Simulation summary

## H₂O₁₀U₃ (P1̄)
r2SCAN meta-GGA results
bulk modulus: 59 GPa

## NaNbO2 (P63/mmc)
r2SCAN+rVV10 results
shear modulus: 116 GPa
Young's modulus: 282 GPa

## In₂NiY (Cmcm)
r2SCAN meta-GGA results
volume: 21 Å³/atom
lab value: volume = 20.52 Å³/atom (diffraction)

## C₂Mn₃ (R3̄c)
PBEsol+DMFT at 600 K with a fixed double counting results
magnetic ions' share of the states at the poorer edge of the gap by DMFT, taken as 0 if there is no gap or a wide band sets it: 0.00 %